- CaZnAsN3 (Cc): HSE06 hybrid DFT computed band gap 3.62 eV
- Ta4Sr3O12F2 (#166): HSE06 hybrid DFT computed band gap 4.96 eV
- Ni2Ge (#189): r2SCAN meta-GGA computed band gap 0.00 eV
- Ca9Ge2S8 (#3): HSE06 hybrid DFT computed band gap 1.58 eV
- Pd2Sr3O5 (#71): HSE06 with spin-orbit coupling computed band gap 1.47 eV
- CdMgPb2Te2O12 (#147): r2SCAN+rVV10 computed band gap 1.51 eV
- Y2Bi2O7 (C2221): HSE06 hybrid DFT computed band gap 2.28 eV
- AlGa7In2As10 (#1): HSE06 hybrid DFT computed band gap 1.34 eV
- AgB3O5 (P212121): HSE06 hybrid DFT computed band gap 4.96 eV
- α-MnTe: HSE06 hybrid DFT computed band gap 1.35 eV [experimental value: band gap 1.27 eV]
- CuAcTeSe (#14): HSE06 hybrid DFT computed band gap 1.35 eV
- OsAs4 (P21/c): G0W0 with spin-orbit coupling computed band gap 0.38 eV